DFT results

Calculations on NH4SnBr3 [R3, no. 146] with HSE06 yield a theoretical band gap of 2.10 eV.
With HSE06, we obtain for Ba2Nb15O32 [R-3, no. 148] a theoretical band gap of 0.11 eV.
With HSE06, we obtain for Na4ZnP2 [R-3m] a theoretical band gap of 1.61 eV.
Calculations on Sr2RhP [R3m] with HSE06 yield a theoretical band gap of 0.00 eV.
With HSE06, we obtain for CoSbS2 [R-3m, no. 166] a theoretical band gap of 0.00 eV.
With HSE06, we obtain for K2LiGaAs2 [Cmce, no. 64] a theoretical band gap of 1.55 eV.
With r2SCAN+rVV10, we obtain for Ba2BiSnTe5 [Cmc21, no. 36] a theoretical band gap of 0.00 eV.
Calculations on GeO2 [I-4m2, no. 119] with HSE06 yield a theoretical band gap of 5.74 eV. In the lab, GeO2 (rutile, P42/mnm) shows a band gap of 4.68 eV (10 K, optical absorption).